Within optB88-vdW, HfSSe (space group P$\bar{3}$m1, trigonal) is found to have an elastic stiffness coefficient c$_{33}$ of 39.27 GPa and an elastic stiffness coefficient c$_{44}$ of 10.29 GPa.

Within Stillinger-Weber (force field), ordered CdS$_{0.25}$Se$_{0.5}$Te$_{0.25}$ (space group P3m1, trigonal) is found to have a mean atomic volume of 28 Å^3/atom.

Within PET-OMat-S (machine-learned potential), MnCoAgGe (space group F$\bar{4}$3m, cubic) is found to have a lowest zone-centre optic mode frequency (negative when imaginary) of 104.6 cm-1.

A freestanding sheet of tin(II) telluride was studied in PBE, where its VBM depth below vacuum equals 4.3 eV.

ordered SrHf$_{0.5}$Zr$_{0.5}$O$_3$ (space group Pmm2, orthorhombic) (at 6 GPa) was studied in PBEsol, where its mean atomic volume equals 13 Å^3/atom.

BiSbSe$_3$ (space group R3m, rhombohedral) was studied in MACE-MPA-0 (machine-learned potential) (remark: doubtful: it relaxed to a cell whose proportions differ from the given one's by over 8%; without LO-TO splitting), where its highest phonon wavenumber at q = 0 (without LO–TO splitting) equals 120 cm-1.

Ta$_3$WS$_8$ (space group Imm2, orthorhombic) (-1.2% biaxial strain in the (010) plane) was studied in PBE+D3(BJ), where its calculated energy band gap equals 0.0 eV.

Fe2Co2BC (space group Pm) (+3% uniaxial strain along [100], other dimensions held) was studied in PET-OMat-S (machine-learned potential), where its strain-induced change in total energy equals 7.844 meV/atom and its uniaxial stress (+ tensile, − compressive) equals 8.435 GPa.

Within PBEsol, ordered PtIn$_{1.5}$Al$_{0.5}$ (space group Cmmm, orthorhombic) (-4.5% biaxial strain in the (001) plane) is found to have an a of 8.459 angstrom, a lattice constant b of 11.97 angstrom, a lattice constant c of 4.631 angstrom, a density of 10.78 g/cc, a mean nearest-neighbour distance of 2.593 angstrom and a minimum distance from Pt to its nearest neighbors of 2.504 angstrom.

T2-V$_5$B$_2$Si was studied in PBEsol, where its electronic DOS in a window of about ±0.4 eV centered on the Fermi energy equals 0.475 states/eV per atom.

WMoC (space group P3m1) (-1.5% uniaxial strain along [1-100]) was studied in LDA, where its electronic DOS in a window of about ±0.2 eV centered on the Fermi energy equals 0.468 states/eV per atom and its Fermi-surface average of v$_F$ equals 6.583 10⁵ m/s.

Within PBEsol, silicon dioxide (space group P3$_1$21, trigonal) (at 9 GPa) is found to have a mean atomic volume of 11 Å^3/atom. In experiments on SiO2 (P3221) at ambient pressure, the volume is 12.55 Å³/atom (diffraction).